Calculated properties

When NdB6 (Pm-3m, No. 221) is calculated with r2SCAN meta-GGA, the formation energy is -0.55 eV/atom. When NdB6 (Pm-3m) is measured, the formation enthalpy is -327 kJ/mol (at 298 K).

When NaGaO2 (Pna21) is calculated with HSE06 hybrid DFT, the a-axis lattice thermal conductivity at 300 K (BTE, HSE06) is 8.76 W/(m·K), the κ_L along b at 300 K (BTE, HSE06) is 10.79 W/(m·K), the phonon thermal conductivity along c at 300 K from Boltzmann transport calculations with the HSE06 hybrid functional is 10.29 W/(m·K), the mean free path above which phonons carry half of the heat at 300 K (Boltzmann transport, HSE06) is 55.5 nm, the average isotopically pure lattice thermal conductivity at 300 K (BTE, HSE06) is 10.00 W/(m·K) and the relative weight of the four-phonon channel in the scattering of phonons that carry heat, from HSE06-based Boltzmann transport at 300 K is 6.8 %.

We ran r2SCAN meta-GGA on ordered Mg0.25Zn0.75O (Cm, No. 8) and found that its compression modulus is 144 GPa.

When Cu4SrSi3 (P4/mmm, No. 123) is calculated with r2SCAN meta-GGA, the mean atomic volume is 15.9 Å³ per atom.

We ran r2SCAN meta-GGA on SnRb8O6 (P6_3cm, No. 185) and found that its net magnetization is 0.00 μB per atom.

When ZrGa2F6 (P-3m1, No. 164) is calculated with r2SCAN+rVV10, the formation energy is -2.96 eV/atom.

We ran Boltzmann equation in r2SCAN on Al3Ra3N5 (C2/c, No. 15) and found that its relative coherence contribution to the lattice thermal conductivity at 300 K (BTE, r2SCAN) is 19.91 % and its mean fractional phonon linewidth ⟨Γ/ω⟩ at T = 300 K from r²SCAN is 1.6 %.

We ran r2SCAN+rVV10 on SnCu2Te3 (Imm2, No. 44) and found that its mean atomic volume is 28.2 Å³ per atom.

When VAlO3 (R-3, No. 148) is calculated with Boltzmann equation in the hybrid HSE06, the off-diagonal share of the lattice thermal conductivity at 300 K in an HSE06 BTE calculation is 2.08 % and the mean relative phonon linewidth at 300 K (BTE, HSE06) is 0.98 %.

We ran r2SCAN+rVV10 on ZnCN2 (I-42d) and found that its calculated electronic band gap is 3.81 eV. As measured, ZnCN2 (I-42d) has a band gap of 4.32 eV (indirect gap).

When MgBeSn2P4 (I-4) is calculated with derived from AMSET without the carriers' screening of phonons (r2SCAN's bands fitted to HSE06's, with spin-orbit coupling), and from the phonons' Boltzmann equation (r2SCAN+rVV10), the figure of merit zT at 600 K and optimal hole doping, with κ_l scaled from its 300 K value is 0.188.

We ran HSE06 hybrid DFT on Tl2SnAs2S6 (P-3) and found that its HSE06 hole complexity factor is 5.5, its smallest principal hole effective mass (HSE06) is 0.57 m_0, its HSE06-calculated hole mass m_h along the highest-mass direction is 1.40 m_0, its HSE06 minimum direct VB1–VB2 splitting near the VBM is 0.00 eV, its assured valence-band Fermi surface complexity factor N_v*K* from HSE06 is 4.8 and its assured hole density-of-states effective mass (HSE06) is 2.39 m_0.

We ran r2SCAN meta-GGA on α-Bi2O3 (P21/c) and found that its D_calc is 9.27 g cm⁻³, its signed distance to the hull of all other phases (positive above) is -44 meV atom⁻¹ and its atomization energy per atom is 3.90 eV/atom. In experiments on it, the density is 9200 kg/m³, or 9.2 g/cm³ (monoclinic) and the cohesive energy is 3.573 eV per atom (monoclinic, 0 K).

We ran HSEsol on Mg2HgSe3 (Cmc21) and found that its calculated lowest direct bandgap is 2.28 eV, its calculated E_g (with SOC) is 2.16 eV, its D_calc is 5.05 g cm⁻³ and its signed distance to the hull of all other phases (positive above) is 25 meV atom⁻¹.

When a (101) slab of Ga2Y5O2 (Imma, No. 74) is calculated with r2SCAN meta-GGA, the surface energy is 1.06 J/m2.

When a (01-12) slab of SnAg3Te3 (R-3, No. 148) is calculated with r2SCAN+rVV10, the surface energy is 0.42 J/m2.

When AgLaOTe (P4/nmm, No. 129) is calculated with r2SCAN meta-GGA, the calculated lowest direct bandgap is 2.02 eV.

When PbKIO6 (P312, No. 149) is calculated with HSE06 hybrid DFT, the mean atomic volume is 16.9 Å³ per atom.

We ran HSE06, on the structure from r2SCANh on TiO2-II (Pbcn, No. 60) and found that its electronic contribution to the relative permittivity at the HSE06 level is 5.91. Experimentally, TiO2 (rutile, P42/mnm) has an electronic permittivity of 7.3 (square of refractive index).

We ran r2SCAN meta-GGA on a (021) slab of CrScC2 (Pmmn, No. 59) and found that its WF is 3.35 eV.

We ran r2SCAN meta-GGA on a (001) slab of ordered HgSe0.75S0.25 (P-4m2, No. 115) and found that its surface energy is 0.14 J/m2.

We ran r2SCAN meta-GGA on SnZr2O6 (P-31m, No. 162) and found that its rigidity modulus is 103 GPa and its modulus of elasticity is 264 GPa.

We ran optB86b-vdW on Ti4As3 (I-43d, No. 220) and found that its mean atomic volume is 15.9 Å³ per atom.

When La4In4O11 (P1) is calculated with phonons at Γ and the response to a field (r2SCAN), the static dielectric constant used in AMSET is 39.3 and the effective polar phonon frequency in energy units is 49 meV.